According to r2SCAN meta-GGA, Fe3Ir4Al in P-3m1 has an atomic volume of 13 Å³ per atom.
According to r²SCAN+U, rhombohedral Ca4Hg3Fe2O10 in R-3m, No. 166 has an atomic volume of 15 Å³ per atom.
At the r2SCAN meta-GGA level, Cu3VTeS3 in R3m shows an atomic volume of 21 Å³ per atom.
At the r²SCAN+U level, triclinic CuCoP2O7 in P1, No. 1 shows an atomic volume of 11 Å³ per atom. Experiment gives it a volume of 10.79 Å³/atom (293 K, diffraction).
At the r2SCAN meta-GGA level, Cu2PtSe6 in Pnnm shows an atomic volume of 20 Å³ per atom.
At the r²SCAN+rVV10 level, 1T-WTe2 shows an atomic volume of 26 Å³ per atom.
According to r2SCAN meta-GGA, monoclinic PdPS in C2/c, No. 15 has an atomic volume of 19 Å³ per atom.
According to r2SCAN meta-GGA, orthorhombic Ti2Be2Al in Cmmm, No. 65 has an atomic volume of 13 Å³ per atom.
At the HSEsol level, orthorhombic TlLaSe2 in Amm2, No. 38 shows an atomic volume of 26 Å³ per atom.
At the r2SCAN meta-GGA level, hexagonal ordered Mg1.5Hg0.5Tl in P63/mmc, No. 194 shows an atomic volume of 24 Å³ per atom.
At the r2SCAN meta-GGA level, K2FeGeTe4 in I-42m shows an atomic volume of 33 Å³ per atom.
According to r2SCAN meta-GGA, trigonal KLi2SrAs2 in P-3m1, No. 164 (no spin) has an atomic volume of 25 Å³ per atom.